Simulation summary

HSE06 run on CsZr₂As₂N (#139) finished: theoretical least direct gap = 0.32 eV, theoretical band gap with spin-orbit coupling = 0.19 eV
HSE06 run on RbK₂NaMg₆Sn₂O₁₂ (#63) finished: theoretical least direct gap = 5.11 eV
HSE06 run on Li₂Ca₂IF₅ (#129) finished: theoretical least direct gap = 5.36 eV
r2SCAN run on MgZnS₂ (#122) finished: theoretical least direct gap = 3.39 eV
r2SCAN+rVV10 run on Cs2HgSnS4 (P2/c) finished: theoretical least direct gap = 2.47 eV
HSE06 run on BaNb₂O₆ (#60) finished: theoretical least direct gap = 5.05 eV, theoretical band gap with spin-orbit coupling = 5.05 eV, density = 5.24 g/cm³, energy above competing phases = 36 meV/atom; vs experiment: BaNb2O6 (C2221): band gap = 3.77 eV (powder, diffuse reflectance); BaNb2O6 (orthorhombic): density = 5.44 g/cm³ (298 K)
HSE06 run on half-Heusler SmPtSb (remark: 4f levels left out) finished: theoretical least direct gap = 0.89 eV
HSE06 run on MoFeSi (#216) finished: theoretical least direct gap = 0.97 eV, theoretical band gap with spin-orbit coupling = 0.29 eV
HSE06 run on cinnabar HgTe (#152) finished: theoretical least direct gap = 1.19 eV; vs experiment: HgTe (F-43m): band gap = 0 eV (a semimetal, at an unstated temperature)
HSE06 run on BiAs₃O₆ (#2) finished: theoretical least direct gap = 4.34 eV
HSE06 run on Cu₂CdSiSe₂S₂ (#31) finished: theoretical least direct gap = 1.88 eV, theoretical band gap with spin-orbit coupling = 1.86 eV
HSE06 run on LaBiO₄ (#15) finished: theoretical least direct gap = 2.47 eV